crystal  space group  functional  remark  formation energy [eV/atom]  measured
Al1 In1 P2  P3m1  PBE  -  -0.40  -
RuSTe  Cm  SevenNet-l3i5 (machine-learned potential)  -  -0.28  -
In1 O3 Sc1  R3c  PBE  -  -2.48  -
LaCo2As2  I4/mmm  SevenNet-l3i5 (machine-learned potential)  -  -0.78  -
CuAl2B6  R-3m  LDA  doubtful: it includes the strain energy of another functional's geometry  0.02  -
27R-SiC  R3m  PET-OMat-S (machine-learned potential)  -  -0.26  SiC (3C, F-43m): formation enthalpy -66.9 kJ/mol (300 K)
Ba2 La1 Nb1 O6  Amm2  PBE  -  -2.95  -
Ti7 V1  P-6m2  PBE  -  0.06  -
LuGa3O6  Cm  RPBE  doubtful: it includes the strain energy of another functional's geometry  -1.97  -
Cu1 Ga1 O2  P-6m2  LDA  -  -1.10  -
Ca1 Sb2 Sn2  P-3m1  PBEsol  -  -0.26  -
W2GeSi3  Aem2  PET-OMAD-S (machine-learned potential)  -  -0.33  -
Au3 Si1  Fm-3m  LDA  doubtful: it includes the strain energy of another functional's geometry  0.14  -
Ag1 Hf2 In1 O6  I-42m  SevenNet-0 (machine-learned potential)  -  -2.38  -
C3 Sn2 Zn2  R3m  PBE  doubtful: it includes the strain energy of another functional's geometry  0.94  -
Ga7 In1 N8  Cmm2  rev-vdW-DF2  -  -0.27  -
C1 N1 Zr2  Pm  LDA  -  -1.48  -
γ-Si3N4  -  vdW-DF  -  -0.99  formation enthalpy -776 kJ/mol (powder, oxide melt drop solution calorimetry)
Al2BiSe4  P4/nnc  SevenNet-l3i5 (machine-learned potential)  -  -0.75  -
HgZnO2  Cmmm  r2SCAN  -  -0.91  -
C1 Hf1 N2 Zr2  P3m1  r2SCAN  -  -1.74  -
GeC  P63/mmc  WC  -  1.28  -
W3MoGeSi7  Pmm2  r²SCAN+rVV10  doubtful: it includes the strain energy of another functional's geometry  -0.31  -
In1 N6 Sc5  P2/m  PBE  -  -1.50  -
Br1 Cu2 N1  P-4m2  SevenNet-l3i5 (machine-learned potential)  -  0.33  -
GaAl2BSb4  P3m1  PET-MAD-S 1.6 (machine-learned potential)  -  0.03  -
Se4 Sn1 Ti1  I-4  RPBE  doubtful: it includes the strain energy of another functional's geometry  -0.55  -
Ni1 Ru2  P6_3/mmc  r2SCAN  doubtful: it includes the strain energy of another functional's geometry  0.12  -
Nb2 S3 Se1  P3m1  PET-OMat-S (machine-learned potential)  doubtful: it includes the strain energy of another functional's geometry  -0.97  -
Ba1 Bi4 Ca1 Pd4  I4/mmm  PET-OMAD-S (machine-learned potential)  -  -0.44  -
In4AlBN6  P3m1  PET-OMat-S (machine-learned potential)  -  -0.08  -
Nb1 Pt1 S4  P2/m  LDA  -  -0.80  -